PBE0@PBE run on monoclinic Sr2MgB2O6(100) [No. 12], film thickness 7.9 Å finished: calculated smallest direct gap = 5.533 eV; vs experiment: bulk Sr2MgB2O6 (C2/m): optical gap = 7.21 eV (single crystal, UV cut-off edge in transmission)
PBE run on orthorhombic K3Ag6NbP2S12 [No. 23] finished: mean distance from Nb to its 4 nearest neighbours = 2.293 Å
r2SCAN run on Ti [Fm-3m], (110) surface, 14.3 Å film finished: density of states within about 0.2 eV of the Fermi level = 1.329 states/eV per atom
rVV10 run on monoclinic BiSb5Se3Te6 [No. 8], 2D sheet, 2 layers thick finished: electron affinity = 4.75 eV
AM05 run on rhombohedral CoAgAl4(11-20) [No. 166], film thickness 4.1 Å finished: calculated band gap = 0.00 eV
r2SCAN run on vanadium aluminum carbide MAX phase, neutral vanadium-site vacancy (v_V), 32-atom host supercell finished: mean outward shift of the defect site's first shell of neighbours = 0.004 Å, largest shift of a host atom = 0.058 Å
PBE+D3 run on orthorhombic CuGaS2 (copper gallium disulfide) [No. 31], (100) slab, film thickness 5.7 Å finished: ionization energy = 5.34 eV
rev-vdW-DF2 run on hexagonal NbWTe4 [No. 187], I substitutional on Te (ITe) (next to 3 W), 25% I substitution finished: lattice constant a = 3.615 Å, lattice constant c = 13.72 Å, mean distance from the doped site to its 3 nearest neighbours = 2.822 Å, change in volume per atom = -0.439 %